DFT-LDA run on L12 NbRu₃, Mn_{Nb} center, 1 in every 8 substituted (remark: doubtful: it includes the strain energy of another functional's geometry) finished: energy of substitution = 1.29 eV
HSE06 hybrid DFT run on h-BN, atomically thin sheet, layer count 2 finished: EA = 0.85 eV; vs measured: BN (cubic, F-43m): electron affinity -0.3 eV
HSE06 hybrid DFT run on TaW₂MoN₄ (P-6m2, No. 187), C_{N} center (next to 3 Mo and 3 W), 1 in every 16 substituted finished: density of states N(E) averaged over approximately E_F ± 0.4 eV = 0.244 states/eV per atom
HSE06 hybrid DFT run on Cd5STe4 (Cm), (010) surface, 6.8 Å film finished: calculated band-gap energy = 2.29 eV
r2SCAN meta-GGA run on CuCN₂ (Cmcm, No. 63), atomically thin sheet, 1L (remark: doubtful: it includes the strain energy of another functional's geometry) finished: formation energy from the elements = 0.33 eV atom⁻¹
DD-RSH-CAM run on CaMoO4 (I41/amd) finished: calculated largest spacing between adjacent energy levels near the Fermi level = 7.287 eV, calculated energy gap between occupied and unoccupied states = 7.287 eV; vs measured: CaMoO4 (tetragonal scheelite, I41/a): band gap 4.5 eV (single crystal, optical absorption)
r2SCAN meta-GGA run on Co₄InSe₈ (F-43m, No. 216), neutral Vac_{Se} center (4-fold site), simulation box of 26 atoms finished: density of states N(E) averaged over approximately E_F ± 0.4 eV = 0.555 states/eV per atom
HSE06 hybrid DFT run on HfSb₂ (P4/nmm, No. 129) finished: calculated band-gap energy = 0.00 eV
r2SCAN meta-GGA run on SrRuIrSi2 (I-4m2), (100) surface, 6.2 Å film finished: density of states N(E) averaged over approximately E_F ± 0.2 eV = 0.534 states/eV per atom
r²SCAN+rVV10 run on ZrSn₂PtSe₈ (C2, No. 5), atomically thin sheet, 1L finished: EA = 5.12 eV
GGA-PBEsol run on Ga8P3As3Sb2 (Amm2), neutral As vacancy (site 1 of 2), 32-atom cell, from the pure elements finished: E_form = 2.49 eV
r2SCAN meta-GGA run on SrFeRhP2 (I-4m2) finished: average volume per atom = 17.5 Å³/atom
r²SCAN+rVV10 run on CoPt₂Ni (Pmm2, No. 25), neutral Pt_{Ni} center, pure-element reservoirs, 32-atom supercell (remark: doubtful: it includes the strain energy of another functional's geometry) finished: E_form = -0.06 eV
r2SCAN meta-GGA run on SrPt₃Ga₄ (P4/mmm, No. 123) finished: lattice constant a = 4.304 Å, lattice constant c = 8.248 Å
r2SCAN meta-GGA run on TaMoS₂Se₂ (P2/m, No. 10), atomically thin sheet, layer count 2 finished: density of states N(E) averaged over approximately E_F ± 0.2 eV = 0.482 states/eV per atom
HISS run on CdZn₄Se₂Te₃ (Cm, No. 8), (010) surface, 8.5 Å thick film finished: VBM depth below vacuum = 6.25 eV
MS-PBEl run on ZrV₂Ge₂ (P4/mbm, No. 127) (remark: doubtful: it includes the strain energy of another functional's geometry) finished: formation energy from the elements = -0.43 eV atom⁻¹
GGA-PBEsol run on Li₄IrO₄ (I4/m, No. 87), (110) surface, 10.1 Å thick film (remark: not the ground state; doubtful: two programs disagree under PBEsol) finished: largest local spin magnetic moment μ_spin = 1.349 μ_B
GGA-PBEsol run on MgRh₂Zn₂ (P4/mbm, No. 127), (100) surface, 6.9 Å thick film finished: surface energy σ = 1.77 J/m^2
r²SCAN+rVV10 run on FeAl₆ (Cmcm, No. 63), Sn_{Fe} center, 1 in every 4 substituted finished: energy of substitution = 3.84 eV
r2SCAN meta-GGA run on Cs₂N₃Br (P4/mbm, No. 127), (100) surface, 9.4 Å thick film finished: surface energy σ = 0.18 J/m^2
GGA-PBEsol run on Cs₂Al₂P₂S (C2/m, No. 12) finished: B_0 = 31 GPa
DFT-LDA run on Ta₂Si (I4/mcm, No. 140), Ir_{Si} center, 1 in every 8 substituted finished: density of states N(E) averaged over approximately E_F ± 0.4 eV = 0.601 states/eV per atom
HSE06 hybrid DFT run on RhPdCu6 (P4/mmm), neutral Rh-on-Pd antisite, 32-atom cell finished: density of states N(E) averaged over approximately E_F ± 0.4 eV = 0.404 states/eV per atom
r²SCAN+D3(BJ) run on HfTiVSe6 (Cm), sheet, 1 layer finished: density of states N(E) averaged over approximately E_F ± 0.2 eV = 0.333 states/eV per atom, spin polarization ratio near the Fermi energy = 69.72 %, largest local spin magnetic moment μ_spin = 1.437 μ_B
r2SCAN meta-GGA run on Hf₄CuZn₃ (P4/mmm, No. 123), neutral Vac_{Zn} center (site 2 of 2), simulation box of 32 atoms finished: avg. 1NN radial relaxation around the defect (+ outward, − inward) = -0.076 Å, max. displacement of host atoms = 0.125 Å
GGA-PBEsol run on SrH₂PbO₂Br₂ (Cm, No. 8), (010) surface, 6.0 Å thick film finished: VBM depth below vacuum = 5.44 eV
vdW-DF3-opt2 run on Y₂Pd₆B (R-3m, No. 166), (0001) surface, 18.5 Å thick film (remark: doubtful: it includes the strain energy of another functional's geometry) finished: surface energy σ = 1.51 J/m^2
GGA-PBEsol run on Zr₃Ga₅ (Cmcm, No. 63), (100) surface, 8.8 Å thick film finished: workfunction = 3.93 eV
r2SCAN meta-GGA run on Cs₂MoOF₅ (I4mm, No. 107), (100) surface, 6.4 Å thick film finished: largest local spin magnetic moment μ_spin = 0.534 μ_B
optPBE-vdW run on Ti6CN (P-31c), neutral C vacancy, 48-atom cell (remark: doubtful: the average over energy may be far from the value at the Fermi level itself, and can even change the other way) finished: density of states N(E) averaged over approximately E_F ± 0.4 eV = 0.994 states/eV per atom
PET-MAD-S 1.6 (machine-learned potential) run on PbSnS₂ (Pmmn, No. 59), (100) surface, 6.2 Å thick film finished: surface energy σ = 0.56 J/m^2